tetragonal potassium azide, ε_[100] = -1%, uniaxial by DFT-PBEsol -> strain energy per atom 0.200 meV atom⁻¹, axial stress under uniaxial loading (tensile positive) -0.397 GPa
CsAlS2 (space group C2/c), +1.6% uniaxial strain along [010] by DFT-r2SCAN -> static dielectric constant ε0 7.1
PbPdF6 (space group R-3) by HSE12s (remark: doubtful: it relaxed to a cell whose proportions differ from the given one's by over 8%) -> theoretical min. direct gap 3.502 eV
Mo2GeSi3 (space group Pmm2), lattice fixed to that of Ti2GeSi3 by r2SCAN+SOC -> density of states within about 0.2 eV of the Fermi energy 0.313 states/eV per atom
Nb2SrBa3O9 (space group P-3m1) by DFT-r2SCAN -> unit-cell parameter a 5.958 Å, lattice parameter c 7.644 Å, density ρ 5.860 g/cm3, mean distance to the closest neighbouring atom 2.173 Å, Ba–neighbour distance averaged over the 9 closest atoms 2.938 Å
AlPd2 (space group C2/m) by N12 -> ΔEf -0.69 eV/atom
GaInPAs (space group P222_1) by DFT-r2SCAN -> shear sound speed (polycrystalline) 2.828 km s⁻¹, Debye temperature from elastic constants 323.7 K
HgZn3Se4 (space group P-43m) by DFT-r2SCAN -> energy relative to the composition-weighted average of ZnSe and HgSe in their F-43m forms 15.93 meV atom⁻¹
Ga2Al2P3As (space group Fmm2) by GAM -> highest Γ-point phonon frequency of the simulation cell 418.1 cm-1
AgAlSe2 (silver aluminium selenide) (space group R-3m) by DFT-r2SCAN -> theoretical electronic band gap 1.35 eV; vs lab value: AgAlSe2 (I-42d): band gap 2.55 eV
Sn3Si2Ge (space group Imm2), -1.5% equibiaxial strain in (001) by DFT-PBEsol -> average volume per atom 26.8 Å³ per atom
AgMgAsO4 (space group Cmcm) by DFT-HSE06 -> min. optical phonon freq. at Γ (imag. as negative) 54.20 cm-1
AuIrY2C (space group P4/mmm) by DFT (LDA) -> average volume per atom 18.3 Å³ per atom
Pb2CuZnO4 (space group P4/mmm) by DFT-PBEsol -> average volume per atom 15.6 Å³ per atom
AlVTiN (space group P-6m2) by DFT-HSE06 -> ΔEf -1.05 eV/atom
IrFeLaSi2 (space group I-4m2) by DFT-HSE06 (remark: without LO-TO splitting) -> highest-frequency Γ mode without LO–TO splitting 426 cm-1